Calculated properties

η-Zr₄Pd₂O | r²SCAN | cell volume per atom: 17.4 Å³ per atom; vs experiment: volume 17.24 Å³/atom (diffraction)
HfPdSi (Pnma) | r²SCAN | cell volume per atom: 16.0 Å³ per atom; vs experiment: volume 16.05 Å³/atom (diffraction)
tetragonal Ba₂S₃ (No. 109) | HSE | cell volume per atom: 29.1 Å³ per atom
orthorhombic TiSnO₄ (No. 65) | r²SCAN+rVV10 | cell volume per atom: 11.2 Å³ per atom
rhombohedral Sc₅O₂ (No. 166) | r²SCAN | cell volume per atom: 16.7 Å³ per atom
monoclinic Nb₂O₂(Se₂O₅)(SeO₃)₂ (No. 7) | HSE | cell volume per atom: 14.9 Å³ per atom
orthorhombic Ho₈Cr₇TeO₃₂ (No. 23) | r²SCAN+U | cell volume per atom: 13.2 Å³ per atom
hexagonal SiS₂ (silicon(IV) sulfide) (No. 186) | vdW-DF-cx | cell volume per atom: 18.1 Å³ per atom; vs experiment: SiS2 (I-42d): volume 21.34 Å³/atom (diffraction)